Computed values

compound, symmetry, case, expt., theory, remark, V/N [Å³/atom]
IrSi, "P2_13, No. 198", -, IrSi (Pnma): volume = 13.99 Å³/atom (diffraction), r²SCAN, -, 13.3
PtNiGeSi, "Pm, No. 6", -, -, PET-OMAD-S (machine-learned potential), -, 14.0
perovskite KZnF3, "Pm-3m, No. 221", -, volume = 13.29 Å³/atom (diffraction), GGA-PBEsol, -, 13.3
AlB3N3P, "Pmm2, No. 25", -, -, PBE+D3(BJ), -, 11.1
MgSc6HfO12, "C2, No. 5", "biaxial ε∥ = -1%, (001) plane", -, SevenNet-l3i5 (machine-learned potential), -, 14.2
hcp Ag, "P6_3/mmc, No. 194", -, volume = 17.81 Å³/atom (diffraction), PET-OMat-S (machine-learned potential), -, 17.9
MnP-type FeAs, "Pnma, No. 62", "biaxial ε∥ = +3%, (001) plane", unstrained FeAs (Pnma): volume = 13.82 Å³/atom (diffraction), GGA-PBEsol, -, 13.4
In4BrSe2S, "Cm, No. 8", -, -, GGA-PBE, -, 29.9
PtPd2NiSi4, "Pm, No. 6", "biaxial ε∥ = -2%, (001) plane", -, GGA-PBE, -, 14.3
Cd2SSe, P3m1, at 1.5 GPa, -, SevenNet-l3i5 (machine-learned potential), -, 27.3
La2PtAlSn2, Imm2, -, -, PET-OMAD-S (machine-learned potential), -, 25.9
hexagonal close-packed Pd, -, -, Pd (Fm-3m): volume = 14.75 Å³/atom (diffraction), MEAM (force field), -, 14.7
Mn3Ir, P63/mmc, +3% uniaxial strain along [1-100], -, GGA-PBE, -, 11.8
beta-LiAl, Fd-3m, +1.5% biaxial strain in the (001) plane, -, GGA-PBEsol, -, 16.0
Mg3ZnSi2O8, "R-3m, No. 166", "biaxial ε∥ = +0.8%, (0001) plane", -, rigid-ion Morse (force field), -, 9.7
AgAl3, Cmmm, -, -, GGA-PBEsol, -, 16.3
SiC, P3m1, -, SiC (R3m): volume = 10.33 Å³/atom (diffraction), Vashishta (force field), -, 10.3
HgCl, "I4_1/amd, No. 141", -, HgCl (I4/mmm): volume = 27.35 Å³/atom (diffraction), GGA-PBE, doubtful: it relaxed to a cell whose proportions differ from the given one's by over 8%, 30.9
Sn3GeO8, "Pmmm, No. 47", -, -, GGA-PBEsol, -, 11.9
MgCdSnGeO6, "R3, No. 146", "biaxial ε∥ = +3%, (0001) plane", -, vdW-DF-cx, -, 11.8
Sr2HfSnO6, "I4/m, No. 87", "biaxial ε∥ = -0.5%, (001) plane", -, SevenNet-0 (machine-learned potential), -, 13.7
YSc2In2N5, "R3m, No. 160", -, -, PET-MAD-S 1.6 (machine-learned potential), -, 12.4
Cd3Be3SSe5, "P3m1, No. 156", "biaxial ε∥ = -4.5%, (0001) plane", -, GGA-PBE, -, 21.1
MoWSe4, "P-3m1, No. 164", -, -, PBE+D3(BJ), -, 19.8